| Crystal | Space group | System | Functional | Remark | Result | experimental value |
|---|---|---|---|---|---|---|
| monoclinic GeLi₂PbS₃Se | #8 | - | LDA | doubtful: it includes the strain energy of another functional's geometry | energy of formation -0.86 eV/atom | - |
| tetragonal ordered AlP₀.₂As₀.₈ | #119 | - | PBEsol | - | hole mass (harmonic mean over directions) 0.255 m_e; shear modulus (Hill average) 40.71 GPa; Young's modulus (Hill average) 103.4 GPa; elastic constant C11 137.5 GPa; elastic constant C12 31.24 GPa | - |
| rhombohedral Ge₇Pb₃ | #160 | lattice fixed to that of Sn₃Ge₇ | PBEsol | without LO-TO splitting | top optical phonon 265 cm-1 | - |
| R-niobium pentoxide | #12 | shear strain of +1.8% between the [010] and [001] directions | r²SCAN | - | longest distance from O to its first shell of neighbours 2.199 Å | - |
| monoclinic Ba₂BrClO₂Zn | #8 | - | LDA | - | volume 21.9 Å³/atom | - |
| trigonal ordered Ga₀.₂₅Al₀.₇₅As | #156 | - | PBEsol | - | lowest optical phonon at the zone centre (negative if imaginary) 51.60 cm⁻¹ | - |
| rhombohedral thallium arsenic selenide (Tl₃AsSe₃) | #160 | at 1.5 GPa | r²SCAN | - | volume 28.3 Å³/atom | Tl3AsSe3 (R3m) at ambient pressure: volume 28.50 Å³/atom (diffraction) |
| Ba2CaNbO6 | C2/m | -4.5% uniaxial strain along [100] | LDA | - | density of states within about 0.2 eV of the Fermi level 0.951 states/eV per atom | - |
| Fe2InGe | Fm-3m | - | PBEsol | not the ground state | density of states within about 0.2 eV of the Fermi level 1.409 states/eV per atom; mean Fermi velocity 2.443 10⁵ m/s; spin polarisation near the Fermi level -53.91 %; largest spin moment on one atom 1.621 μB | - |
| hexagonal CaGePt | #194 | - | GAM | doubtful: it relaxed to a cell whose proportions differ from the given one's by over 8% | energy of formation -0.54 eV/atom | - |
| trigonal HgMg₂S₈Zn₅ | #156 | - | HISS | - | calculated band gap 2.65 eV | - |
| Ti4AgInN2 | P-6m2 | - | HSE06 | - | density of states within about 0.2 eV of the Fermi level 0.392 states/eV per atom | - |